According to MACE-MPA-0 (machine-learned potential), Si3Ge3N8 (Pm, monoclinic) (-2.25% biaxial strain in the (001) plane) has an E(ε) − E(0) of 14.87 meV per atom and an average in-plane stress (σxx + σyy)/2 (tensile > 0) of -9.420 GPa.
At the PET-OMAD-S (machine-learned potential) level, norsethite BaMgC2O6 (R-3c, rhombohedral) (at 16 GPa) shows a cell volume per atom of 10 Å³/atom. Experimentally, BaMgC2O6 (R32) at ambient pressure has a volume of 12.21 Å³/atom (diffraction).
At the r²SCAN+rVV10 level, ScTaO4 (Pnc2, orthorhombic) shows an E_f of -3.5 eV per atom.
According to DFT (PBE), Cs2RbYF6 (Fm-3m, cubic) has a lowest optical-branch frequency at the BZ center (negative for an imaginary mode) of -73.59 cm⁻¹.
According to DFT (PBE), InGaAs2 (P3m1, trigonal) (on the lattice of InGaP2) has a mean distance to the closest neighbouring atom of 2.457 Å and a mean As-site bond distance (CN = 4) of 2.487 Å.
At the DFT (PBE) level, CrSi (P6_3/mmc, hexagonal) shows a density ρ of 3.821 g/cm³, a mean distance to the closest neighbouring atom of 2.330 Å, an a-axis lattice constant of 4.153 Å, a cell length c of 4.660 Å and a shortest distance between chromium and a neighbouring atom of 2.330 Å. When CrSi (cubic, P213) is measured, the density is 5.43 g/cm³ (theoretical density).
According to DFT (PBE), NaAgCl2 (P-3m1, trigonal) has an effective mass of electrons of 0.40 m_0.
At the DFT-LDA level, CoSi (P2_13, cubic) (on the lattice of RhSi) shows a calculated electronic band gap of 0.0 eV.
At the DFT (PBE) level, KFe2S6 (Fd-3m, cubic) (remark: not the ground state) shows a density ρ of 3.028 g/cm³, a mean distance to the closest neighbouring atom of 2.381 Å, an a-axis lattice constant of 11.46 Å and a mean Fe-site bond distance (CN = 6) of 2.269 Å.
At the DFT (PBEsol) level, LuTlSe2 (R-3m, rhombohedral) shows a lowest optical-branch frequency at the BZ center (negative for an imaginary mode) of 43.13 cm⁻¹.
At the PBE+D3 level, CdZn5S6 (P3m1, trigonal) shows a cell volume per atom of 20 Å³/atom.
At the AM05+SOC level, Au (Im-3m) (remark: doubtful) shows a DOS near EF (about ±0.2 eV) of 0.298 states/eV per atom.
According to HSE06@PBE, a freestanding sheet of Tl3Ga3Se4Te2 (remark: doubtful) has an ionization potential (IP) of 6.1 eV.
According to DFT (PBEsol), Au2Ag (P63/mmc) has a DOS near EF (about ±0.2 eV) of 0.250 states/eV per atom.
According to DFT (PBEsol), FeSi (P213) (on the lattice of RuSi) has a DOS near EF (about ±0.2 eV) of 0.908 states/eV per atom, a spin polarisation in the vicinity of the Fermi level of -74.36 % and a largest on-site spin moment of 1.179 μB.
At the MACE-MPA-0 (machine-learned potential) level, Y3In2N5 (R-3m) shows an E_f of -0.9 eV per atom.
According to DFT (PBEsol), YScTi2O7 (C2, monoclinic) (-1% uniaxial strain along [100]) has an E(ε) − E(0) of 0.619 meV per atom and a uniaxial tensile stress (negative in compression) of -1.380 GPa.
According to DFT (PBEsol), L10 NiPd has a cell volume per atom of 13 Å³/atom.
According to EAM (force field), AuCu6 (R-3m, rhombohedral) (remark: without LO-TO splitting) has a top zone-centre optical mode of 263 cm⁻¹.
At the PET-MAD-S 1.6 (machine-learned potential) level, Ni4Si3Ge (Pm, monoclinic) (+3% uniaxial strain along [100]) shows an E(ε) − E(0) of 3.861 meV per atom and a uniaxial tensile stress (negative in compression) of 3.277 GPa.
According to PBE+U, EuRh2Si (P6_3/mmc, hexagonal) has a cell volume per atom of 18 Å³/atom.
At the r2SCAN meta-GGA level, Mg4GeSiO8 (F-43m) shows a B0 of 183 GPa.
According to DFT (PBE), CoPt3Si8 (Pmmm, orthorhombic) has a cell volume per atom of 15 Å³/atom.
According to HSE06@PBE, tetragonal HfO2 (-1% biaxial strain in the (110) plane) has a calculated lowest direct band-gap energy E_dir of 6.531 eV. Measurements on unstrained HfO2 (monoclinic, P21/c) find a smallest direct gap of 5.61 eV (powder, 300 K, diffuse reflectance).